{"formula": "Ba3Ge2O7", "sg": "No. 139", "xc": "HSE06", "computed band gap Eg [eV]": 2.71}
{"formula": "calcium tellurate (CaTeO4)", "sg": "No. 60", "xc": "HSE06", "computed band gap Eg [eV]": 4.35}
{"formula": "beta-hafnium fluoride", "xc": "DD-RSH-CAM with spin-orbit coupling", "computed band gap Eg [eV]": 11.35}
{"formula": "copper zinc tin sulphide (Cu2ZnSnS4)", "sg": "No. 82", "xc": "DD-r2SCANH with spin-orbit coupling", "computed band gap Eg [eV]": 1.18}
{"formula": "CrTi3V8O28", "sg": "No. 148", "xc": "HSE06", "computed band gap Eg [eV]": 2.22}
{"formula": "indium(II) selenide (InSe)", "sg": "No. 139", "xc": "HSE06", "computed band gap Eg [eV]": 0.09, "observed": "InSe (phase not stated): band gap 1.3 eV (300 K)"}
{"formula": "Ti3GeO", "sg": "Cmcm", "xc": "r²SCAN", "computed band gap Eg [eV]": 0.00}
{"formula": "LiPbI3", "sg": "P21/m", "xc": "DD-r2SCANH with spin-orbit coupling", "computed band gap Eg [eV]": 3.20}
{"formula": "Zr3WN6", "sg": "No. 36", "xc": "HSE06", "computed band gap Eg [eV]": 2.57}
{"formula": "Mg2ZnP2", "sg": "P3m1", "xc": "HSE06", "computed band gap Eg [eV]": 1.60}
{"formula": "Ti3Sn7O20", "sg": "No. 65", "xc": "HSE06", "computed band gap Eg [eV]": 3.23}
{"formula": "Hg7Cd8TaSe8S8", "sg": "No. 1", "xc": "HSE06", "computed band gap Eg [eV]": 0.00}
{"formula": "LaBi7Si8O28", "sg": "No. 5", "xc": "r2SCANh", "computed band gap Eg [eV]": 3.68}
{"formula": "bismuth copper oxytelluride (BiCuOTe)", "sg": "No. 129", "xc": "r²SCAN", "computed band gap Eg [eV]": 0.00, "observed": "band gap 0.4 eV (optical measurement)"}
{"formula": "bismuth oxysulphide (Bi2O2S)", "sg": "No. 58", "xc": "HSE06", "computed band gap Eg [eV]": 1.60}
{"formula": "Sr11Cd6Sb12", "sg": "No. 12", "xc": "r²SCAN", "computed band gap Eg [eV]": 0.59}